Ba3ZrTi2O9 (P4/mmm, no. 123); SevenNet-0 (machine-learned potential); heat of formation -3.16 eV/atom
VHI (P63/mmc, no. 194); GGA-PBE; heat of formation 0.11 eV/atom
Ag2SeP (R-3m, no. 166); GGA-PBEsol; heat of formation 0.17 eV/atom
Sc2InN3 (P-3m1); SevenNet-0 (machine-learned potential); heat of formation -1.21 eV/atom
rock-salt indium nitride (Fm-3m, no. 225); WC; heat of formation 0.14 eV/atom [observed: InN (P63mc): formation enthalpy -17 kJ/mol]
NiAg (P-6m2, no. 187); PET-OMat-S (machine-learned potential); heat of formation 0.28 eV/atom
PbGe7 (Amm2, no. 38); GGA-PBE; heat of formation 0.10 eV/atom
ZnSnO3 (zinc metastannate) (Pnma, no. 62); PBE+D3 (remark: doubtful: it includes the strain energy of another functional's geometry); heat of formation -1.59 eV/atom
RhAl (rhodium aluminide) (P3m1, no. 156); GGA-PBEsol; heat of formation -0.37 eV/atom [observed: RhAl (Pm-3m): formation enthalpy -212.7 kJ/mol (powder, direct synthesis calorimetry)]
SbNbTe4 (P-6m2, no. 187); rVV10; heat of formation -0.09 eV/atom
ZrMoPI (Pmm2, no. 25); PET-OMAD-S (machine-learned potential) (remark: doubtful: it includes the strain energy of another functional's geometry); heat of formation -0.44 eV/atom
LuNi2Ga2C (I4/mmm, no. 139); PW91 (remark: doubtful: it includes the strain energy of another functional's geometry); heat of formation -0.19 eV/atom